Calculated properties

Crystal	Symmetry	System	Method	Remark	Highest zone-center phonon frequency [cm⁻¹]	lab value
TiRh2Ge2	I4/mmm	+2% biaxial strain in the (001) plane	PBEsol	without LO-TO splitting	342	-
Mg3BeTe4	P-43m, cubic	-	PET-OMat-S+D3(BJ) (machine-learned potential)	without LO-TO splitting	421	-
Cd6S5Se	C222, orthorhombic	-	r2SCAN	without LO-TO splitting	285	-
ordered Mg0.2Cd0.2Zn0.6Te	R3m, rhombohedral	-	PBEsol	without LO-TO splitting	279	-
TiAl	P63/mmc	-	PBEsol	without LO-TO splitting	346	-
NiCo	Pm-3m	-	HISS	without LO-TO splitting	260	-
ordered Ga0.75Al0.25As	Pmm2, orthorhombic	-	r2SCAN	without LO-TO splitting	369	-
Ir2CuAl4	R-3m, rhombohedral	-	PET-OMAD-S (machine-learned potential)	without LO-TO splitting	359	-
CaLaPtCu	Amm2	-	HSE06	without LO-TO splitting	175	-
ordered In0.5Ga0.5BN2	I-42m, tetragonal	external pressure of 3 GPa	r2SCAN	without LO-TO splitting	918	-
Hg3Zn4Se7	I-4m2, tetragonal	-	PBEsol	without LO-TO splitting	220	-
Li2CdI4	P-42m, tetragonal	biaxially strained by +2.4% in the (001) plane, cell otherwise fixed	r2SCAN	without LO-TO splitting	279	-
TaVCu6Zn4	I4/mmm, tetragonal	-	PBEsol	without LO-TO splitting	283	-
NaAgHgGeSSe3	P1, triclinic	+1% (010) biaxial strain	HSE06	without LO-TO splitting	365	-
InCu	P63/mmc, hexagonal	external pressure of 20 GPa	PBEsol	without LO-TO splitting	332	-
VTaAl6	P4/mmm, tetragonal	-	PET-MAD-S 1.6 (machine-learned potential)	without LO-TO splitting	384	-
purple plague (AuAl2)	Fm-3m, cubic	-	EAM (force field)	without LO-TO splitting	191	-
SrCO3	R3m, rhombohedral	uniaxial [1-100] strain of -1%	r2SCAN	without LO-TO splitting	1445	unstrained SrCO3 (Pnma): highest zone-centre phonon 1546 cm⁻¹ (298 K, Raman spectroscopy)
GeS2	I-42d, tetragonal	+2.4% (110) biaxial strain	rev-vdW-DF2	doubtful: it relaxed to a cell whose proportions differ from the given one's by over 8%; without LO-TO splitting	373	-
ε-InSe	-	uniaxial [0001] strain of -3%	rev-vdW-DF2	without LO-TO splitting	217	unstrained InSe (P-6m2): highest zone-centre phonon 226 cm⁻¹ (Raman scattering)
Mg2CdHg4S7	R3m	+0.5% biaxial strain in the (0001) plane	PET-MAD-S 1.6+D3(BJ) (machine-learned potential)	without LO-TO splitting	374	-
L1₂-ordered Pt3Ag	-	+1.6% (001) biaxial strain	EAM (force field)	without LO-TO splitting	185	-
ZrRu2N3	P4/mmm	-	PBEsol	without LO-TO splitting	549	-
Hf2MnRh	P4/mmm	+1.6% uniaxial strain along [110]	SevenNet-l3i5 (machine-learned potential)	without LO-TO splitting	192	-
Sr3AsFBr2	P4/mmm, tetragonal	-	HSE06	without LO-TO splitting	193	-
La2O2Te	I4/mmm, tetragonal	uniaxial [110] strain of +2.25%	PBEsol	without LO-TO splitting	424	-
Rb2AuInBr4	P2/m, monoclinic	-	PBEsol	without LO-TO splitting	218	-
MgTe	R-3m, rhombohedral	-	rVV10	without LO-TO splitting	245	-
AuAlS2	P2/c, monoclinic	uniaxial [001] strain of +0.75%	PET-OMat-S+D3(BJ) (machine-learned potential)	without LO-TO splitting	440	-
pyrite-type GeN2	Pa-3	-	r2SCAN	without LO-TO splitting	984	-
K2HOCl	P21/m, monoclinic	under uniaxial strain of +2% in the [001] direction, other dimensions fixed	r2SCAN	without LO-TO splitting	3775	-
In4BNP4	R3m	-	PET-OMAD-S (machine-learned potential)	without LO-TO splitting	698	-